DFT results

## KInSe2 (space group I-42d)
PBEsol results
volume per atom: 31.7 A^3/atom
measured: KInSe2 (C2/c): volume = 31.17 Å³/atom (diffraction)

## Cr₂O₃ (space group R-3c), +1.2% shear strain between [11-20] and [1-100]
LDA results
maximum local spin moment: 2.188 μ_B
E(ε) − E(0): 0.244 meV/atom
shear stress component: 0.766 GPa
measured: unstrained Cr2O3 (corundum, R-3c): ordered moment = 2.76 μB (for Cr, extrapolated to 0 K)

## WTeO6 (space group P4/mmm), at 3 GPa
PBEsol results
volume per atom: 13.5 A^3/atom

## Mn9Pd2Pb (space group Imm2)
PBE results
length of lattice vector a: 3.793 angstrom
unit cell dimension b: 3.858 angstrom
c: 23.47 angstrom